Simulation summary

crystal & space group & case & theory & remark & result & experimental value \\
\hline
LiNbO3-type LiTaO$_3$ & - & -1.2% (11$\bar{2}$0) biaxial strain & PET-OMAD-S+D3(BJ) (machine-learned potential) & - & energy difference ΔE with respect to the unstrained lattice 2.841 meV per atom; avg. in-plane stress (+ = tension) -3.760 GPa & - \\
SrZnSn$_2$O$_6$ & R3, #146 & - & PBEsol & doubtful & harmonic average of the effective mass of holes over crystal directions 2.002 m0 & - \\
Sc$_2$GaBN$_4$ & Imm2, #44 & - & PBE & - & calculated energy gap 0.00 eV & - \\
GeZr$_2$O$_6$ & C2, #5 & uniaxially strained by +0.5% along [001] & PBE & - & lattice parameter a 9.934 angstrom; lattice constant b 6.060 angstrom; lattice constant c 6.440 angstrom; density ρ 3.010 g/cc; nearest-neighbor distance averaged over all atoms 1.852 angstrom; shortest O–neighbor distance in the first coordination shell 1.774 angstrom & - \\
KLaCr$_2$O$_6$ & P4/mmm, #123 & pressure: 4 GPa & LDA & - & density of electronic states g(E) within roughly 0.2 eV on either side of the Fermi level 0.510 states/eV per atom; spin polarization P close to the Fermi level 98.16 %; maximum local spin moment 1.994 μB & - \\
GaAlN2 & R-3m & - & LDA & - & V/N 8.7 A^3/atom & - \\
CdZnSn$_2$O$_6$ & R3, #146 & +1% (0001) biaxial strain & PBE & - & calculated lowest direct band-gap energy E$_{dir}$ 1.314 eV & - \\
LiFePO4 & Pnma & -0.5% biaxial strain in the (001) plane & PBEsol & - & maximum local spin moment 3.581 μB; energy difference ΔE with respect to the unstrained lattice 0.456 meV per atom; avg. in-plane stress (+ = tension) -1.044 GPa & unstrained LiFePO4 (olivine, Pnma): ordered moment = 3.8 μB (for Fe, neutron diffraction) \\
GePb$_3$C$_4$ & R3m, #160 & pressure: 15 GPa & PBE & - & density of electronic states g(E) within roughly 0.2 eV on either side of the Fermi level 0.155 states/eV per atom & - \\
ordered Mg$_{0.2}$Zn$_{0.8}$O & R3m, #160 & (0001) in-plane biaxial strain of +4.5%, no out-of-plane cell relaxation & PBE & - & harmonic average of the effective mass of holes over crystal directions 0.490 m0; energy difference ΔE with respect to the unstrained lattice 41.72 meV per atom; avg. in-plane stress (+ = tension) 11.14 GPa & - \\
K6CdTe4 & P63mc & - & PW91 & - & calculated lowest direct band-gap energy E$_{dir}$ 1.666 eV & band gap = 2.51 eV (powder, optical) \\
SrSnS$_2$ & P2$_1$/c, #14 & - & r2SCAN & - & density ρ 4.210 g/cc; nearest-neighbor distance averaged over all atoms 2.701 angstrom; lattice parameter a 5.978 angstrom; lattice constant b 11.89 angstrom; lattice constant c 6.027 angstrom; β angle of the conventional unit cell 94.83 deg & - \\
ordered W$_{0.25}$Mo$_{0.75}$O$_3$ & - & 2D form, under an in-plane biaxial strain of +1% & HSE06@PBE & doubtful & ionization energy 9.78 eV & - \\
SnGe$_2$ & Pnnm, #58 & - & PET-OMAD-S (machine-learned potential) & doubtful: it relaxed to a cell whose proportions differ from the given one's by over 8% & V/N 23.1 A^3/atom & - \\
ordered CdS$_{0.5}$Se$_{0.5}$ & P4/mmm, #123 & pressure: 2 GPa & LDA & - & V/N 20.0 A^3/atom & - \\
Cr$_2$FeCoO$_6$ & R3, #146 & - & SevenNet-0 (machine-learned potential) & - & V/N 10.3 A^3/atom & - \\
In$_3$PSb$_2$ & Imm2, #44 & - & r2SCAN+D3(BJ) & - & polycrystalline shear wave velocity 2.175 km s⁻¹; elastic Debye temperature θ$_D$ 229.3 K & - \\
GeSi7 & Amm2 & -1% biaxial strain in the (100) plane & PET-MAD-S 1.6 (machine-learned potential) & - & V/N 20.2 A^3/atom & - \\
ZnCdGaIn3O8 & R3m & - & MACE-MPA-0 (machine-learned potential) & without LO-TO splitting & maximum zone-center phonon frequency (no LO-TO splitting) 614 cm-1 & - \\
La$_2$Ag$_3$Ni$_3$Al$_4$ & Amm2, #38 & - & PBE & - & density ρ 6.667 g/cc; nearest-neighbor distance averaged over all atoms 2.644 angstrom; lattice parameter a 8.610 angstrom; lattice constant b 5.408 angstrom; lattice constant c 9.473 angstrom; average first-shell bond length around the Ni site 2.663 angstrom & - \\
WGeSi & I4mm, #107 & - & r2SCAN+SOC & - & density of electronic states g(E) within roughly 0.2 eV on either side of the Fermi level 0.100 states/eV per atom & - \\
Ag$_3$Ga$_4$ & I4/mmm, #139 & - & PET-OMAD-S (machine-learned potential) & - & elastic stiffness coefficient c$_{44}$ 3.37 GPa; isotropic Poisson ratio (VRH) 0.454; polycrystalline longitudinal sound velocity 3.150 km s⁻¹; polycrystalline shear wave velocity 0.918 km s⁻¹; elastic Debye temperature θ$_D$ 121.1 K & - \\
In$_4$PNSb$_2$ & Pmm2, #25 & - & PBEsol & - & density of electronic states g(E) within roughly 0.2 eV on either side of the Fermi level 0.178 states/eV per atom & - \\
Zn$_2$SnGeO$_6$ & R3, #146 & +2% (0001) biaxial strain & rigid-ion Morse (force field) & - & energy difference ΔE with respect to the unstrained lattice 9.727 meV per atom; avg. in-plane stress (+ = tension) 7.426 GPa & - \\